Simulation summary

When villiaumite (FNa) is calculated with revTPSS, the a-axis length is 4.667 Å. Experiment gives it a = 4.6 Å. We ran optB86b-vdW on cubic potassium osmium oxide KOs2O6 (space group Fd-3m, no. 227) and found that its a-axis length is 10.133 Å. When KOs2O6 (Fd-3m) is measured, a = 10.107 Å. When Tl-2212 (Ba2CaCu2O8Tl2) is calculated with r2SCANh, the a-axis length is 3.850 Å and the c-axis length is 29.895 Å. In the lab, Ba2CaCu2O8Tl2 (I4/mmm) shows a = 3.85, c = 29.55 Å (2212, tetragonal). We ran DFT-PBE on NaCl-type NNd and found that its a-axis length is 5.164 Å. Experiment gives NNd (Fm-3m) a = 5.15 Å (NaCl type). We ran revPBE+D3 on gray As (space group R-3m) and found that its a-axis length is 3.759 Å and its c-axis length is 9.850 Å. Experiment gives As (R-3m) a = 3.76, c = 10.555 Å (powder, 298 K). We ran AM05 on LaOs4Sb12 (space group Im-3) and found that its a-axis length is 9.297 Å. In experiments on LaOs4Sb12 (Im-3), a = 9.308 Å. When tetragonal ScAu2 intermetallic (space group I4/mmm, no. 139) is calculated with r2SCAN+rVV10, the a-axis length is 3.522 Å and the c-axis length is 8.729 Å. As measured, ScAu2 (I4/mmm) has a = 3.508, c = 8.725 Å (MoSi2 type). When cubic ruthenium titanium silicide Ru2TiSi (space group Fm-3m, no. 225) is calculated with DFT-HSE06, the a-axis length is 5.936 Å. When it is measured, a = 5.96 Å (L2_1, powder, XRD Rietveld refinement). When antifluorite Li2Te is calculated with r2SCAN+D4, the a-axis length is 6.487 Å. Experimentally, it has a = 6.517 Å (antifluorite). When bcc Mo is calculated with r2SCAN+rVV10, the a-axis length is 3.144 Å. As measured, Mo (Im-3m) has a = 3.15 Å (bcc, 298 K). When chalcopyrite CdP2Sn (space group I-42d, no. 122) is calculated with PBE+D3, the a-axis length is 5.906 Å and the c-axis length is 11.567 Å. Experiment gives CdP2Sn (I-42d) a = 5.9 Å. When spinel Fe2MnO4 is calculated with revPBE, the a-axis length is 8.529 Å. Measurements on it find a = 8.56 Å (H1_1 (spinel type), diffraction). When Cd12Ge17B8O58 (space group P-4) is calculated with DFT-PBEsol, the a-axis length is 14.947 Å and the c-axis length is 4.716 Å. Measurements on Cd12Ge17B8O58 (P-4) find a = 14.928, c = 4.697 Å (293 K, diffraction). When AlB2-type B2Zr (space group P6/mmm, no. 191) is calculated with DFT-HSE06, the a-axis length is 3.159 Å and the c-axis length is 3.524 Å. When it is measured, a = 3.17, c = 3.532 Å (polycrystal, X-ray diffraction). We ran r2SCAN+D4 on orthorhombic calcium magnesium silicide CaMgSi (space group Pnma, no. 62) and found that its a-axis length is 7.453 Å, its length of lattice vector b is 4.417 Å and its c-axis length is 8.246 Å. Experimentally, it has a = 7.482, b = 4.432, c = 8.313 Å (on the paper's own axes). When orthorhombic BrOTi (space group Pmmn, no. 59) is calculated with DFT (LDA), the a-axis length is 3.300 Å, the length of lattice vector b is 3.960 Å and the c-axis length is 7.712 Å. Experimentally, BrOTi (Pmmn) has a = 3.487, b = 3.787, c = 8.529 Å (diffraction, on the paper's own axes).